Calculated properties

SrNdCrO4 (I4mm, No. 107); HSE06 (remark: 4f levels left out); computed Eg (direct): 3.98 eV
ZrSnO3 (R-3, No. 148); HSE06; computed Eg (direct): 3.80 eV
BaS4O13 (C2/c, No. 15); PBE0; computed Eg (direct): 7.92 eV; mass density: 2.84 g/cm^3; energy above the lowest-energy combination of other phases: -27 meV per atom
Mg2HgCdS4 (I-42m, No. 121); r2SCAN+rVV10; computed Eg (direct): 2.01 eV
Li4Hf3S8 (R-3m); HSE06; computed Eg (direct): 2.13 eV
Mn2SiO4 olivine; r2SCANh; computed Eg (direct): 3.41 eV; mass density: 4.18 g/cm^3; energy above the lowest-energy combination of other phases: -27 meV per atom [experiment: density 4.043 g/cm³ (tephroite)]
Ba2ZnO3 (C2/c, No. 15); HSE06; computed Eg (direct): 4.50 eV
Bi3InS6 (P21/m, No. 11); HSE06; computed Eg (direct): 2.13 eV; computed E_gap with SO coupling: 1.66 eV
TiSn2O4 (P42/mbc, No. 135); HSE06; computed Eg (direct): 2.09 eV; mass density: 5.38 g/cm^3; energy above the lowest-energy combination of other phases: 34 meV per atom [experiment: band gap 1.5 eV (powder, surface photovoltage spectroscopy)]
Ba5Nb2O10 (Cmc21); HSE06; computed Eg (direct): 4.22 eV
AgZn2O(BO3) (P21/c, No. 14); HSE06; computed Eg (direct): 3.03 eV
MoNCl3 (P-1, No. 2); HSE06; computed Eg (direct): 2.75 eV
Bi3InTa4O16 (P1, No. 1); HSE06; computed Eg (direct): 4.33 eV; computed E_gap with SO coupling: 3.86 eV; mass density: 9.05 g/cm^3; energy above the lowest-energy combination of other phases: 33 meV per atom
Mg2MnWO6 (P21/c, No. 14); HSE06; computed Eg (direct): 2.70 eV
C2H6O2Se (C2/c, No. 15); HSE06; computed Eg (direct): 4.65 eV; computed E_gap with SO coupling: 4.58 eV
Gd2HfS5 (Pnma); HSE06; computed Eg (direct): 1.96 eV
EuO (Fm-3m); HSE06; computed Eg (direct): 0.35 eV; mass density: 8.30 g/cm^3; energy above the lowest-energy combination of other phases: -143 meV per atom [experiment: band gap 1.12 eV (between 4f and 5d states), density 8.25 g/cm³ (halite, calculated from molar volume)]
Rb2HgSnTe4 (I-42m, No. 121); HSE06+D3; computed Eg (direct): 1.54 eV; computed E_gap with SO coupling: 0.95 eV; mass density: 6.18 g/cm^3; energy above the lowest-energy combination of other phases: -33 meV per atom
Bi2GeS4 (R3m, No. 160); HSE06; computed Eg (direct): 0.68 eV; computed E_gap with SO coupling: 0.10 eV
K2NiF4-type Ba2PbO4; HSE06; computed Eg (direct): 3.17 eV; computed E_gap with SO coupling: 2.46 eV [experiment: band gap 1.7 eV (tetragonal, powder)]
Sc2CS (R-3m, No. 166); HSE06; computed Eg (direct): 1.13 eV; mass density: 3.67 g/cm^3; energy above the lowest-energy combination of other phases: -72 meV per atom
AgCuHgSnTe4 (I-4, No. 82); r2SCANh; computed Eg (direct): 0.31 eV; mass density: 6.52 g/cm^3; energy above the lowest-energy combination of other phases: -1 meV per atom
Sr6Ru3O14 (P3, No. 143); HSE06; computed Eg (direct): 0.86 eV
CsBiO2 (C2/c, No. 15); HSE06; computed Eg (direct): 3.40 eV